Simulation summary

* Rh7Ag (Fm-3m): r²SCAN+D3(BJ)-ATM+SOC enthalpy of formation 0.15 eV per atom
* AlSe3Ti (Pnma, orthorhombic): r²SCAN enthalpy of formation -0.98 eV per atom
* CaMo2O8Pb (I-4, tetragonal): revTPSS (remark: doubtful: it includes the strain energy of another functional's geometry) enthalpy of formation -2.09 eV per atom
* Br6PdSr (R-3, rhombohedral): MS0 enthalpy of formation -1.07 eV per atom
* Br6CsOs (R-3m, rhombohedral): GGA-PBEsol enthalpy of formation -0.72 eV per atom
* CMoNTa (P3m1, trigonal), P3m1 ordering, 19% unlike pairs: r²SCAN enthalpy of formation -0.58 eV per atom
* C20H8S2 (P2_1/c, monoclinic): r²SCAN+D3(BJ) enthalpy of formation 0.00 eV per atom
* GaO3Sb (Pnma, orthorhombic): GGA-PBEsol enthalpy of formation -1.52 eV per atom
* As2Bi6In3Sb (C2/m, monoclinic): WC (remark: doubtful: it includes the strain energy of another functional's geometry) enthalpy of formation 0.06 eV per atom
* Ir2Ta3 (P4/mmm, tetragonal): GGA-PBEsol enthalpy of formation -0.43 eV per atom
* Bi8Ni3PdPt4 (P-3m1, trigonal): PET-OMat-S (machine-learned potential) enthalpy of formation -0.17 eV per atom
* Bi2Ge2Te5 (Cm, monoclinic): HSE enthalpy of formation -0.11 eV per atom [lab value: Bi2Ge2Te5 (P-3m1): formation enthalpy = -210 kJ/mol (powder, 298 K, EMF of concentration cells)]
* C4CoHgN4Se4 (I-4, tetragonal): HSE (remark: doubtful: it includes the strain energy of another functional's geometry) enthalpy of formation 0.19 eV per atom
* AlFe3V2 (P4/mmm, tetragonal): GGA-PBEsol enthalpy of formation -0.35 eV per atom
* BrClFr5I3 (P-1, triclinic), P1 ordering, 42% unlike pairs: GGA-PBEsol enthalpy of formation -1.70 eV per atom
* KCuS (Cmcm): BLYP (remark: doubtful: it includes the strain energy of another functional's geometry) enthalpy of formation -0.84 eV per atom
* Cd3Hg2S4Se (I-4m2, tetragonal): MACE-MPA-0 (machine-learned potential) enthalpy of formation -0.43 eV per atom
* Al4Co8Nb3Ti (Pm-3m, cubic): GGA-PBEsol enthalpy of formation -0.49 eV per atom
* CdCuLa3Si2Zn2 (Amm2, orthorhombic): GGA-PBEsol enthalpy of formation -0.48 eV per atom
* F6PdTa (Fm-3m, cubic): PET-MAD-S 1.6 (machine-learned potential) enthalpy of formation -2.69 eV per atom
* GeSnY (P6_3/mmc, hexagonal): PET-OMAD-S (machine-learned potential) enthalpy of formation -0.43 eV per atom
* Hf6PdGa2 (P-62m): PET-OMat-S (machine-learned potential) enthalpy of formation -0.40 eV per atom
* Al3Co2Ni2Pt (Pmm2, orthorhombic): MACE-MPA-0 (machine-learned potential) enthalpy of formation -0.49 eV per atom
* CGe3PbSi3 (P3m1, trigonal): rSCAN (remark: doubtful: it includes the strain energy of another functional's geometry) enthalpy of formation 0.31 eV per atom
* AgF4Sc (P4/mmm, tetragonal): LDA enthalpy of formation -3.08 eV per atom
* Ba10N4S3Se (P1, triclinic): PET-OMAD-S (machine-learned potential) enthalpy of formation -1.14 eV per atom
* Co4NiPt2Ru (R-3m, rhombohedral): PET-OMat-S (machine-learned potential) enthalpy of formation 0.15 eV per atom
* FePt2Ti (I4/mmm, tetragonal): r²SCAN-L enthalpy of formation -0.68 eV per atom
* Pb3Se9SrTa2 (P-3m1, trigonal): HSE enthalpy of formation -0.67 eV per atom
* AsMnNaO4 (I-4, tetragonal): HSE enthalpy of formation -1.73 eV per atom
* Nb5Te2 (I4/mmm, tetragonal): PET-OMAD-S (machine-learned potential) (remark: doubtful: it includes the strain energy of another functional's geometry) enthalpy of formation -0.25 eV per atom
* germanium dioxide (C2/m, monoclinic): SevenNet-0 (machine-learned potential) enthalpy of formation -1.63 eV per atom [lab value: GeO2 (phase not stated): formation enthalpy = -580 kJ/mol (298 K)]